{"compound": "ordered Sn0.5Ge0.5Se2", "space_group": "I-4", "method": "MS2", "electron effective mass [m₀]": 0.29}
{"compound": "CdHgBe3Se5", "space_group": "Imm2", "system": "under uniaxial strain of +2.4% in the [100] direction", "method": "GLLB-SC", "calculated Eg (direct) [eV]": 2.051}
{"compound": "LaGaAl2Sb4", "space_group": "Cm", "method": "DFT (PBE)", "volume [Å³ per atom]": 31}
{"compound": "BaFeCO2", "space_group": "P4/mmm", "method": "SevenNet-0 (machine-learned potential)", "remark": "without LO-TO splitting", "highest Γ-point phonon frequency [cm-1]": 744}
{"compound": "HfSnO4", "space_group": "P2_1/m", "method": "DFT (PBE)", "electron effective mass [m₀]": 0.42}
{"compound": "CsRb2Mn2F9", "space_group": "P6_3/mmc", "method": "PBE+U", "a [angstrom]": 6.274, "lattice parameter c [angstrom]": 15.19}
{"compound": "tetragonal lead(II) titanate", "method": "HSEsol", "calculated bandgap [eV]": 2.8}
{"compound": "Pd6Ge2Si", "space_group": "P-6", "system": "+2.25% [0001]/[11-20] shear strain", "method": "PET-OMAD-S (machine-learned potential)", "strain energy [meV atom⁻¹]": 1.663, "shearing stress [GPa]": 1.641}
{"compound": "InAl2PAs2", "space_group": "I-4m2", "method": "PW91", "electron effective mass [m₀]": 0.09}
{"compound": "InGaSe3", "space_group": "C2/m", "system": "constrained to the InGaS3 lattice", "method": "DFT (PBEsol)", "average distance from each atom to its closest neighbor [angstrom]": 2.488, "mean first-shell distance ⟨R⟩ for the Se site [angstrom]": 2.524}
{"compound": "Ni3Cu", "space_group": "I4/mmm", "system": "+3% [110] uniaxial strain, lateral dimensions fixed", "method": "DFT (PBE)", "net magnetic moment μ [μB per atom]": 0.4}
{"compound": "InAl2BP4", "space_group": "P3m1", "system": "under uniaxial strain of -0.75% in the [0001] direction", "method": "r2SCAN meta-GGA", "volume [Å³ per atom]": 19}
{"compound": "A-type Pr2O3", "space_group": "P-3m1", "system": "-1% biaxial strain in the (10-10) plane", "method": "MACE-MPA-0 (machine-learned potential)", "strain energy [meV atom⁻¹]": 1.223, "mean in-plane stress (negative in compression) [GPa]": -1.218}
{"compound": "ordered Sn0.5Si0.5O2", "space_group": "Cc", "system": "under uniaxial strain of -0.5% in the [100] direction", "method": "DFT (PBE)", "longest Si–neighbour distance in the first coordination sphere [angstrom]": 1.641, "mean strain normal to the load axis [%]": 0.240}
{"compound": "AlBNP", "space_group": "Cm", "system": "under uniaxial strain of +0.5% in the [001] direction", "method": "PET-OMAD-S (machine-learned potential)", "volume [Å³ per atom]": 12}
{"compound": "quartz-type germanium(IV) oxide", "method": "DFT (PBE)", "remark": "doubtful", "mh* (harmonic average over directions) [m₀]": 4.445}
{"compound": "Ge3As4", "space_group": "P-43m", "method": "DFT (PBE)", "bulk elastic modulus [GPa]": 48}
{"compound": "HfVO4", "space_group": "I-4m2", "system": "started as I-4m2", "method": "CHGNet 0.3.0 (machine-learned potential)", "remark": "without LO-TO splitting", "highest Γ-point phonon frequency [cm-1]": 562}
{"compound": "LaZn", "space_group": "Pm-3m", "method": "WC", "volume [Å³ per atom]": 25, "experimental value": "volume 26.37 Å³/atom (diffraction)"}
{"compound": "ZrMo3N4", "space_group": "P-3m1", "method": "DFT (PBEsol)", "lowest optical-branch frequency at the BZ center (negative for an imaginary mode) [cm-1]": 137.5}
{"compound": "Sn4As3", "space_group": "R-3m", "system": "under uniaxial strain of +1.2% in the [1-100] direction", "method": "DFT (PBEsol)", "remark": "doubtful", "DOS near EF (about ±0.2 eV) [states/eV per atom]": 0.357}
{"compound": "titanium(III) nitride", "system": "biaxial ε∥ = -3%, (001) plane", "method": "optB86b-vdW", "DOS near EF (about ±0.2 eV) [states/eV per atom]": 0.394, "⟨vF⟩ [10⁵ m/s]": 7.377, "strain energy [meV atom⁻¹]": 43.09, "mean in-plane stress (negative in compression) [GPa]": -25.32}
{"compound": "hcp Hf", "space_group": "P63/mmc", "method": "r2SCAN meta-GGA", "bulk elastic modulus [GPa]": 114, "experimental value": "bulk modulus 110.4 GPa (295 K, ultrasonic interferometry)"}
{"compound": "ordered W0.5Mo0.5S2", "space_group": "Pm", "system": "biaxial ε∥ = +0.75%, (001) plane", "method": "PBE+D3(BJ)", "lowest optical-branch frequency at the BZ center (negative for an imaginary mode) [cm-1]": 146.4, "⟨ε∞⟩": 12.53, "directionally averaged long-wavelength refractive index": 3.540}